{"compound": "Sn₃HfGe₂Si₂O₁₆", "space_group": "P1", "method": "MACE-MPA-0 (machine-learned potential)", "volume [Å³ per atom]": 19}
{"compound": "InPt₅P", "space_group": "P4/mmm", "system": "cadmium dopant on an indium site, 1 out of 4", "method": "PBEsol", "substitution energy [eV]": 0.6}
{"compound": "zircon-type yttrium arsenate", "method": "r2SCAN", "lattice constant a [Å]": 7.071, "lattice constant c [Å]": 6.316, "density [g/cm³]": 4.792, "mean distance to the nearest neighbour [Å]": 1.796, "shortest distance between two atoms [Å]": 1.695, "experiment": "a = 7.046, c = 6.289 Å (single crystal, single-crystal X-ray diffraction), density 4.87 g/cm³ (chernovite)"}
{"compound": "ordered Mg₀.₅Zn₀.₅Hf₂N₃I", "space_group": "I4/mmm", "method": "PET-OMat-S (machine-learned potential)", "volume [Å³ per atom]": 15}
{"compound": "ordered Zr₀.₅Ti₀.₅Se₂", "space_group": "P2/m", "system": "2D sheet, 2-layer stack", "method": "PBE+D2", "work function [eV]": 5.3}
{"compound": "InBiSe₃", "space_group": "R3m", "system": "2D sheet, 3-layer stack", "method": "HSE06@PBE", "remark": "doubtful", "ionization potential [eV]": 5.3}
{"compound": "ordered GeS₁.₄Se₀.₆", "space_group": "P3m1", "system": "tellurium dopant on a selenium site (site 2 of 3), 1 out of 12", "method": "r2SCAN+D3(BJ)-ATM", "density of states within about 0.4 eV of the Fermi level [states/eV per atom]": 0.126}
{"compound": "NaTl-type ZnLi", "space_group": "Fd-3m", "system": "(111) face, 14.2 Å thick", "method": "PBE", "surface energy [J/m²]": 0.7}
{"compound": "ordered Zr₀.₅Ti₀.₅O₂", "space_group": "P2/c", "system": "(001) face, 7.7 Å thick", "method": "PBE", "surface energy [J/m²]": 1.0}
{"compound": "BiSbSe₂Te", "space_group": "C2/m", "system": "2D sheet, 2-layer stack", "method": "vdW-DF-cx", "electron affinity [eV]": 4.8}
{"compound": "Al₃Ag₂Ni", "space_group": "P4/mmm", "system": "neutral aluminum on the nickel site, supercell size: 24 atoms, reference: pure elements", "method": "MACE-MPA-0 (machine-learned potential)", "formation energy [eV]": 2.2}
{"compound": "DyTaO4", "space_group": "P2/c", "method": "r2SCAN", "remark": "not the ground state", "largest spin moment on one atom [μB]": 4.919}
{"compound": "NiFe", "space_group": "Fmmm", "method": "PBEsol", "density of states within about 0.4 eV of the Fermi level [states/eV per atom]": 1.004, "spin polarisation near the Fermi level [%]": -31.50, "largest spin moment on one atom [μB]": 2.586, "experiment": "Fe0.5Ni0.5 (alloy, Fm-3m): ordered moment 2.54 μB (single crystal, for Fe, 300 K, disordered, neutron scattering)"}
{"compound": "manganese(II) selenide", "space_group": "Fm-3m", "system": "(001) face, 10.5 Å thick", "method": "MACE-MPA-0 (machine-learned potential)", "remark": "not the ground state", "surface energy [J/m²]": 0.2}
{"compound": "ordered Hf₀.₅Zr₀.₅S₃", "space_group": "Pm", "system": "2D sheet, 2-layer stack", "method": "PBE+D3(BJ)", "cleavage energy [J/m²]": 0.4}
{"compound": "ScCsBr₂Cl", "space_group": "P4/mmm", "method": "PBE", "computed band gap [eV]": 0.0}